Task: estimate the r²SCANh result for alpha-lithium oxide.
Answer: average volume per atom 8 Å³/atom
As measured, Li2O (Fm-3m) has a volume of 8.22 Å³/atom (diffraction).

Q: What does r2SCAN give for Zr2HfN [C222_1]?
A: The average volume per atom is 18 Å³/atom.

Q: What does HSE06 give for strontium boroarsenate [P3_1]?
A: The average volume per atom is 13 Å³/atom.

Q: What does r2SCAN give for Ga2Sr3P4 [C2/c]?
A: The average volume per atom is 25 Å³/atom.

Task: estimate the r²SCAN+rVV10 result for Ga3Ba12O4 [Im-3].
Answer: average volume per atom 33 Å³/atom

Task: estimate the r²SCAN+rVV10 result for Mg3In2Se6 [R-3m].
Answer: average volume per atom 25 Å³/atom

Task: estimate the r2SCAN result for Hf3NaN4 [Pm-3m].
Answer: average volume per atom 11 Å³/atom

Q: What does PBEsol give for macedonite (PTO)?
A: The average volume per atom is 13 Å³/atom.
In the lab, PbTiO3 (P4mm) shows a volume of 12.62 Å³/atom (298 K, diffraction).

Task: estimate the r2SCAN result for Au3Pt2Y [P6/mmm].
Answer: average volume per atom 19 Å³/atom

Task: estimate the r2SCAN result for InKSe2 [I-42d].
Answer: average volume per atom 33 Å³/atom
In experiments on InKSe2 (C2/c), the volume is 31.17 Å³/atom (diffraction).

Task: estimate the r²SCAN+U result for TaFeSr2O6 [P2_1/c].
Answer: average volume per atom 13 Å³/atom
Experiment gives it a volume of 12.57 Å³/atom (diffraction).

Task: estimate the HSE06+D3 result for silver aluminum telluride [I-42d].
Answer: average volume per atom 29 Å³/atom
As measured, it has a volume of 29.31 Å³/atom (diffraction).

Q: What does revTPSS give for Cu2TiAl [Fm-3m]?
A: The average volume per atom is 13 Å³/atom.
As measured, it has a volume of 13.66 Å³/atom (diffraction).

Task: estimate the optB86b-vdW result for distorted 1T-niobium ditelluride.
Answer: average volume per atom 26 Å³/atom
Experimentally, NbTe2 (C2/m) has a volume of 26.20 Å³/atom (diffraction).

Q: What does r2SCAN give for Zn5Pr [P6/mmm]?
A: The average volume per atom is 17 Å³/atom.

Q: What does r2SCAN give for Al5Dy9S21 [R3]?
A: The average volume per atom is 21 Å³/atom.